Simulation summary

| formula | symmetry | system | method | result | experimental value |
|---|---|---|---|---|---|
| Ni$_3$Ru$_3$ZrSc | P$\bar{4}$m2, #115 | - | DFT (PBEsol) | V/N 13.7 Å^3/atom | - |
| ferroelectric orthorhombic HfO$_2$ | - | +1% axial strain in the [100] direction | DFT (PBE) | hole effective mass (harmonic mean over directions) 1.957 m_e; energy difference ΔE with respect to the unstrained lattice 0.895 meV atom⁻¹; uniaxial stress (tension positive) 2.768 GPa | - |
| LiAgTa2O6 | R3 | -1% biaxial strain in the (0001) plane | MACE-MPA-0 (machine-learned potential) | V/N 11.8 Å^3/atom | - |
| CoFe$_2$Mn$_2$ | Cm, #8 | - | DFT (PBEsol) | shortest Fe–neighbor distance in the first coordination shell 2.412 Å; maximum first-shell bond length around iron 2.455 Å | - |
| Ba3Mn2O8 | R-3m | - | DFT (PBEsol) | formation energy -2.42 eV/atom | - |
| MoP | P63/mmc | +3% uniaxial strain along [1-100] | r2SCAN meta-GGA | theoretical E$_g$ 0.00 eV | unstrained MoP (P-6m2): band gap = 0 eV (a metal, no gap) |
| SnSSe | - | sheet | DFT-LDA | average two-dimensional elastic modulus E$_{2D}$ 68.09 N/m | - |
| coesite (SiO$_2$) | - | - | non-SCC DFTB (tight binding) | V/N 11.0 Å^3/atom | volume = 12.71 Å³/atom (diffraction) |